PbSnBi$_2$ (No. 156), under biaxial strain of -0.75% in the (0001) plane
functional: DFT-PBE
DOS within ~0.2 eV of E$_F$: 0.300 states/eV per atom
E(ε) − E(0): 0.380 meV atom⁻¹
direction-averaged in-plane stress σ$_{ip}$ (positive for tension): -0.199 GPa

SiGe (No. 194)
functional: AM05
volume: 17.4 Å³ per atom

Al$_3$PSb$_2$ (No. 156)
functional: DFT-HSE06
calculated direct gap E$_g$,dir: 0.988 eV

CoBrCl, ultrathin sheet, +1.5% in-plane biaxial strain
functional: DFT-r2SCAN
electron affinity (EA): 5.27 eV

TiAg (No. 129)
functional: PET-OMat-S (machine-learned potential)
volume: 17.2 Å³ per atom
experiment: TiAg (P4/mmm): volume 17.17 Å³/atom (diffraction)

AlBCO, ultrathin sheet
functional: DFT (LDA)
remark: doubtful
ionization potential (IP): 4.73 eV

fcc copper
functional: rVV10
volume: 12.1 Å³ per atom
experiment: volume 11.81 Å³/atom (diffraction)

AlTaW$_2$Mo$_4$ (No. 166)
functional: DFT-PBEsol
ρ$_{calc}$: 12.78 g/cm³
mean nearest-neighbor separation: 2.699 angstrom
unit cell dimension a: 4.455 angstrom
unit-cell parameter c: 21.75 angstrom
average distance from the Al site to its 8 nearest neighbors: 2.734 angstrom

CdSnSb$_2$ (No. 156), under uniaxial strain of +2% in the [0001] direction
functional: DFT-r2SCAN
volume: 35.7 Å³ per atom

Hg$_2$SSe (No. 115), under biaxial strain of +0.5% in the (001) plane
functional: MACE-MPA-0 (machine-learned potential)
remark: without LO-TO splitting
top zone-centre optical mode: 200 cm^-1

Bi$_3$SbSe$_6$, ultrathin sheet
functional: rSCAN
remark: doubtful
ionization potential (IP): 6.04 eV

TlMnVF$_7$ (No. 63)
functional: DFT-r2SCAN
net magnetic moment μ: 0.60 μB per atom

NbMoS$_2$Se$_2$ (No. 187), under biaxial strain of +3% in the (0001) plane
functional: MS2
DOS within ~0.2 eV of E$_F$: 0.533 states/eV per atom

AuSbAsCl (No. 156), at 4 GPa
functional: DFT (LDA)
volume: 20.6 Å³ per atom

NbMoSSe$_3$ (No. 156), under uniaxial strain of +2% in the [1$\bar{1}$00] direction
functional: PBE+D3(BJ)
DOS within ~0.2 eV of E$_F$: 0.467 states/eV per atom
E(ε) − E(0): 3.485 meV atom⁻¹
axial stress under uniaxial loading (tensile positive): 3.004 GPa

Ge$_3$SiO$_8$ (No. 3), under uniaxial strain of +3% in the [100] direction
functional: CHGNet 0.3.0 (machine-learned potential)
volume: 9.2 Å³ per atom

Be3CoO4 (I-42m)
functional: DFT-PBE
bulk elastic modulus: 186 GPa

L12 trinickel silicide, under biaxial strain of +1.2% in the (111) plane
functional: DFT-PBE
volume: 10.9 Å³ per atom

β-copper(I) chloride, under uniaxial strain of -0.8% in the [1$\bar{1}$00] direction
functional: DFT-PBE
orientationally averaged effective hole mass (harmonic average): 0.917 m₀
E(ε) − E(0): 0.123 meV atom⁻¹
axial stress under uniaxial loading (tensile positive): -0.245 GPa
experiment: unstrained CuCl (F-43m): hole mass 2 m_e

SnSi$_5$C$_2$Ge$_4$ (No. 8), under uniaxial strain of +2.4% in the [100] direction
functional: DFT-PBE
DOS within ~0.4 eV of E$_F$: 0.073 states/eV per atom
E(ε) − E(0): 4.220 meV atom⁻¹
axial stress under uniaxial loading (tensile positive): 3.091 GPa

Sn2SO, sheet, +1% biaxial strain in its plane
functional: HSE06@PBE
remark: doubtful
electron affinity (EA): 3.36 eV

AlB$_5$N$_6$ (No. 189), under uniaxial strain of +3% in the [1$\bar{1}$00] direction
functional: DFT (LDA)
volume: 9.4 Å³ per atom

Y$_2$CoAl$_8$ (No. 123), at 10 GPa
functional: DFT-PBE
volume: 16.4 Å³ per atom

Ge$_2$As$_2$Te$_5$ (No. 164), (0001) plane strained biaxially by +2.4%, remaining dimensions unchanged
functional: rVV10
mean nearest-neighbor separation: 2.999 angstrom
distance from tellurium to the closest atom in its first coordination shell: 2.926 angstrom
longest Te–neighbour distance in the first coordination sphere: 3.135 angstrom